Calculated properties

At the PBEsol level, Al₄PAs₂Sb (P4̄2m) shows a m_e* of 0.18 m_0.
Experimentally, unstrained BaTiO3 (Amm2) has a highest zone-centre phonon of 532 cm⁻¹ (Raman scattering). According to r2SCAN, BaTiO3 (Amm2) (+2.25% shear strain between [001] and [010]) (remark: without LO-TO splitting) has a highest optical phonon frequency at Γ of 552 cm-1.
At the PBEsol+SOC level, K2CuIrH6 (P-3m1) shows a compression modulus of 27 GPa.
At the HSE06 level, ScAgSe2 (R3m) (+1.5% uniaxial strain along [0001]) shows a calculated smallest direct gap of 2.272 eV.
At the LDA level, CdSbP (P3m1) shows a calculated band-gap energy of 0.00 eV.
According to PET-OMAD-S (machine-learned potential), Zr₂AgZn₆ (P6/mmm) has a lowest zone-center optical phonon frequency (negative if imaginary) of 76.55 cm-1.
At the HSE06 level, TaVMoRu (F-43m) shows an electronic DOS in a window of about ±0.2 eV centered on the Fermi energy of 0.270 states/eV per atom.
At the PBEsol level, SrP (P6̄m2) shows a density of 3.574 g/cm3, an avg. NN distance r_NN of 2.724 Å, an a of 4.708 Å, a c lattice constant of 5.740 Å and a mean distance d_avg of the 6 nearest atoms from the Sr site of 3.082 Å.
According to SCAN, HfPt7 (Fm-3m) has a volume of 15.2 Å^3/atom.
At the HSE06 level, NiAl2 (Immm) shows a volume of 14.3 Å^3/atom.
According to r2SCAN+D3(BJ), AlSbSiS (P3m1) (remark: doubtful) has a harmonic average of the effective mass of holes over crystal directions of 0.222 m_0.
At the PBEsol level, Ba₂MgInZn₂Ga₄ (C222) ((001) in-plane biaxial strain of -1.5%) (remark: without LO-TO splitting) shows a highest optical phonon frequency at Γ of 249 cm-1.
According to SevenNet-0 (machine-learned potential), Ge₂BiSbSe₅ (Cm) has a volume of 28.2 Å^3/atom.
According to r2SCAN, AgCuSb₂ (Amm2) has an e-ph coupling constant of 0.611 and an electron MFP at 300 K of 7.474 nm.
At the r2SCAN level, Ga₄GeAs₂Se (I4̄2m) shows a calculated band-gap energy of 0.90 eV.
According to PBEsol, Ga4NP2Sb (P3m1) (+1% uniaxial strain along [1-100]) has a volume of 19.7 Å^3/atom.
At the r2SCAN level, Li₂AuIn (F4̄3m) shows an electronic DOS in a window of about ±0.2 eV centered on the Fermi energy of 0.293 states/eV per atom, an average electron speed at the Fermi level of 11.06 10⁵ m/s, an unscreened plasma energy averaged over polarisation directions of 7.569 eV and a bulk resistivity × MFP, directional mean of 9.856 10⁻¹⁶ Ω m².
At the optB88-vdW level, RhPdCuAl (F4̄3m) (P = 12 GPa) (remark: without LO-TO splitting) shows a highest optical phonon frequency at Γ of 301 cm-1.
According to Hartree-Fock, GaBNP (P3m1) has a calculated smallest direct gap of 7.972 eV.
According to rVV10, Hg3As2I2 (C2/m) (at 1 GPa) has a volume of 31.5 Å^3/atom.
According to r2SCAN+SOC, ZrRuZn₂ (P4/mmm) (cell parameters taken from ZrRuAu₂) (remark: doubtful) has an average electron speed at the Fermi level of 4.389 10⁵ m/s.
At the HSE06 level, RuPt₂Li (P4/mmm) (cell parameters taken from RuPt₂Au) shows an electronic DOS in a window of about ±0.2 eV centered on the Fermi energy of 0.681 states/eV per atom and an average electron speed at the Fermi level of 4.860 10⁵ m/s.
According to PBEsol, TaAu₃ (P6̄m2) has a bulk resistivity at room temperature of 13.3 μΩ-cm.
According to PBEsol, Ga₃AlAs₂Sb₂ (Pmm2) ((100) in-plane biaxial strain of +0.8%) (remark: without LO-TO splitting) has a highest optical phonon frequency at Γ of 342 cm-1.